compound	space group	method	remark	result	lab value
In4PS3	I4/mmm	PBEsol with the coupling to phonons	-	linear specific heat coefficient 10.76 mJ/(mol K²)	-
thiospinel NiRh2S4	-	r²SCAN	-	modulus of elasticity in shear 45 GPa; E 117 GPa	-
(101) Ag2InGaSe4 surface	I-4	r²SCAN	-	surface energy γ 0.34 J m⁻²	-
ordered BiTe0.5S2.5	Cmcm	r²SCAN+D4	-	magnetic moment per atom 0.00 Bohr magnetons per atom	-
AuSbS	Pca21	derived from AMSET without the carriers' screening of phonons (r²SCAN's bands fitted to HSE06's, with spin-orbit coupling), and from the phonons' Boltzmann equation (r²SCAN+D4)	-	peak n-type ZT at 600 K with the lattice thermal conductivity scaled from 300 K 0.544	-
TiSBr	Pmmn	r²SCAN	-	first peak position above the first inflection point 2.1 eV	-
(110) Ba2Sn3O8 surface	C2/m	r²SCAN	-	surface energy γ 0.86 J m⁻²	-
Ni4InSb	Cmcm	Ziman's formula (on r²SCAN's electron-phonon coupling, with PBEsol's spin-orbit correction)	-	(1/ρ)(dρ/dT) of the phonon-limited resistivity at 300 K in r2SCAN with any SOC correction 0.361 % per K	-
Cs2LiAl3F12	R-3m	r²SCAN	-	bulk modulus B_0 58 GPa	-
BaZnCl4	Pnna	r²SCAN	-	CBM effective mass 0.53 m_0	-
Sr2MnO4	I4/mmm	r²SCAN	-	density 5.47 g/cm^3; formation energy ΔE_cp relative to the most competing phases -5 meV atom⁻¹; cohesive energy E_c 5.36 eV/atom	-
Ga2MoO6	P42/mnm	derived from AMSET without the carriers' screening of phonons (r²SCAN's bands fitted to HSE06's, with spin-orbit coupling), and from the phonons' Boltzmann equation (r²SCAN)	-	peak n-type ZT at 900 K with the lattice thermal conductivity scaled from 300 K 0.113	-
NaGaSi2O6	C2/c	r²SCAN	-	κ_L along a at 300 K (BTE, r2SCAN) 5.60 W m-1 K-1; lattice thermal conductivity along the b axis at 300 K (BTE, r2SCAN) 5.92 W m-1 K-1; lattice thermal conductivity along [001] at 300 K obtained by solving the BTE with r2SCAN force constants 9.02 W m-1 K-1; Λ at κ_cum/κ_L = 0.5 (r2SCAN phonon BTE, 300 K) 29.3 nm; directionally averaged lattice thermal conductivity κ_l at 300 K for a monoisotopic composition (Peierls–Boltzmann equation, r2SCAN) 6.96 W m-1 K-1; r2SCAN BTE 4ph share of heat-carrying phonon scattering at T = 300 K 9.0 %	-
TlLuS2	R-3m	r²SCAN+rVV10	-	modulus of elasticity in shear 33 GPa; E 82 GPa	-
LaRu2Al2B	P4/mmm	r²SCAN	-	bulk modulus B_0 139 GPa	-
(021) Ca2LaIr surface	Pnma	r²SCAN+rVV10	-	surface energy γ 0.76 J m⁻²	-
Te2SO7	Pmn21	G0W0 with the Bethe-Salpeter equation (from r²SCAN)	-	computed optical gap E_opt from G_0W_0 plus the Bethe-Salpeter equation 5.11 eV; G0W0-BSE energy of the first direct exciton 5.19 eV; computed E_b of the optical-gap exciton 0.67 eV	-
thortveitite (scandium disilicate)	C2/m	HSE06	-	ion-clamped dielectric constant 3.16; lowest zone-center optical phonon frequency 144 cm^-1; frequency of the highest optical mode at the Γ point (LO–TO splitting included) 1232 cm^-1	-
HfTeS	P3m1	optB86b-vdW	-	ΔH_f -1.22 eV/atom	-
CaSb2Te4	R-3m	HSE06, with r²SCAN's spin-orbit correction	-	computed bandgap of the photodiode absorber 0.53 eV	-
RaTeO4	Pbcn	r²SCAN	-	density 6.40 g/cm^3; formation energy ΔE_cp relative to the most competing phases -47 meV atom⁻¹; cohesive energy E_c 4.41 eV/atom	-
(110) AgIn5S8 surface	F-43m	r²SCAN+rVV10	-	surface energy γ 0.67 J m⁻²	-
Cd6PtO8	Fm-3m	r²SCAN	-	bulk modulus B_0 134 GPa	-
(101) HoRh2P2 surface	P4/nmm	r²SCAN	-	surface energy γ 1.20 J m⁻²	-
lithium orthoantimonate	I-43m	r²SCAN	-	V/N 9.4 Å^3/atom	Li3SbO4 (P2/c): volume = 9.49 Å³/atom (293 K, diffraction)
ZrSnO4	Cmmm	HSE06	-	computed minimum direct energy gap 3.89 eV	-
BaMnP2O7	P-1	r²SCAN+U	-	computed bandgap 4.56 eV	-
(111) YMoN3 surface	Pna21	r²SCAN+rVV10	may be polar	surface energy γ 1.77 J m⁻²	-
Ti3Sn	Pm-3m	r²SCAN+rVV10	-	density 5.97 g/cm^3; formation energy ΔE_cp relative to the most competing phases 41 meV atom⁻¹; cohesive energy E_c 4.88 eV/atom; density of states at the Fermi energy 0.85 per eV per atom	Ti3Sn (P63/mmc): density = 6 g/cm³
Zr3GaC4	Pm-3m	r²SCAN	-	width of the spectral range with hyperbolic behavior 0.00 eV; C* value in CIELAB colour space 3; L* 74; color coordinate a* 1; colour coordinate b* -3; lowest plasma energy E_p over electric-field directions 4.82 eV	-
KCu2TaS4	Ama2	ensemble Monte Carlo (on r²SCAN's valleys corrected by HSE06)	with couplings borrowed from higher states	electron mobility parallel to the electric field (Monte Carlo) 8 cm2/V·s; electron ⟨E⟩ at 100 kV/cm 0.051 eV; average electron transit velocity for the first 50 nm traveled in a 100 kV/cm field 0.08 10⁷ cm/s; electron drift velocity under an applied field of 100 kV/cm 0.08 10⁷ cm/s	-
Lu11Ge10	I4/mmm	r²SCAN	-	density 9.77 g/cm^3; formation energy ΔE_cp relative to the most competing phases 13 meV atom⁻¹; cohesive energy E_c 4.99 eV/atom; density of states at the Fermi energy 0.33 per eV per atom	-